When Al2SrS4 [#97] (+0.8% equibiaxial strain in (110)) is calculated with HSE06 hybrid DFT, the calculated energy gap is 4.95 eV. When Sn5GeSi4C2 [#8] (-2% equibiaxial strain in (001)) is calculated with mBJ, the calculated energy gap is 0.00 eV. When Al4Ti2La [#139] is calculated with HISS+SOC, the calculated energy gap is 0.00 eV. When SnInAg [#107] is calculated with r²SCAN+SOC, the calculated energy gap is 0.00 eV. When ZrNbSi [Ima2] (on the lattice of ZrWSi) is calculated with GGA-PBEsol, the calculated energy gap is 0.00 eV. When KTlI2 [R3m] (on the lattice of RbTlI2) is calculated with DD-r²SCANH, the calculated energy gap is 4.73 eV. When RbO2Cl [#63] is calculated with N12-SX, the calculated energy gap is 4.39 eV. When GaZnRbBr6 [#149] is calculated with HSE06 hybrid DFT, the calculated energy gap is 3.71 eV. We ran HSEsol on AlAu4Ti [#65] and found that its calculated energy gap is 0.00 eV. When PdSrO3 [#186] is calculated with DFT-LDA, the calculated energy gap is 1.57 eV. We ran PBEsol+DMFT on VCdAg2S2Te2 [#42] and found that its calculated energy gap is 0.00 eV. When MgCu2SiSSe3 [Cm] is calculated with r2SCAN meta-GGA, the calculated energy gap is 1.46 eV. When MgTe (F-43m) is measured, the band gap is 3.5 eV (quoted in the Experimental column of Table 1). When zincblende MgTe is calculated with HSE06 hybrid DFT, the calculated energy gap is 3.27 eV. When CaTeO4 [P2/c] (on the lattice of CaWO4) is calculated with r2SCAN meta-GGA, the calculated energy gap is 2.83 eV. When Zr5NbC6 [#164] is calculated with PBEsol+DMFT, the calculated energy gap is 0.00 eV. We ran DFT-LDA on B2NP [#31] ([100], [010] shear strain component = +5.4%) and found that its calculated energy gap is 0.00 eV. We ran r²SCAN+SOC on HgNaSbS4 [#82] and found that its calculated energy gap is 2.00 eV. When ScAl2N3 [I-4m2] (at 10 GPa) is calculated with HSE06 hybrid DFT, the calculated energy gap is 3.63 eV. We ran GGA-PBEsol on In2AuCu5 [#139] and found that its calculated energy gap is 0.00 eV. When Ga2GeSe [I-42d] (at 4 GPa) is calculated with MN12-L, the calculated energy gap is 1.05 eV. We ran GGA-PBEsol on Au5Si [#189] and found that its calculated energy gap is 0.00 eV. When IrDySi3 [#107] is calculated with PBEsol+SOC, the calculated energy gap is 0.00 eV. When NaSe [P-1] is calculated with evGW@r²SCAN, the calculated energy gap is 3.58 eV. When ordered Mg0.75Zn0.25O [#47] (uniaxially strained by -3% along [010], zero transverse strain) is calculated with TASK, the calculated energy gap is 5.03 eV. We ran HSE06 hybrid DFT on Cd2MgS3 [#71] and found that its calculated energy gap is 1.65 eV. When Zn3SeC3 [#187] is calculated with HISS, the calculated energy gap is 0.00 eV. When CdZn3STe3 [R3m] is calculated with r2SCAN meta-GGA, the calculated energy gap is 1.32 eV. When WO2 [#225] (+1% equibiaxial strain in (001)) is calculated with HSE06 hybrid DFT, the calculated energy gap is 0.00 eV. When Al2InBSb4 [#38] is calculated with DFT-LDA, the calculated energy gap is 0.00 eV. We ran DD-r²SCANH on ZrSn2SiO6 [#146] and found that its calculated energy gap is 3.59 eV. In experiments on unstrained MoP (P-6m2), the band gap is 0 eV (a metal, no gap). When hexagonal MoP (uniaxially strained by +0.8% along [1-100]) is calculated with r2SCAN meta-GGA, the calculated energy gap is 0.00 eV. Measurements on unstrained TiZnO3 (R-3) find a band gap of 3.1 eV. When LiNbO3-type TiZnO3 (uniaxially strained by +1.6% along [1-100]) is calculated with DFT-LDA, the calculated energy gap is 2.79 eV.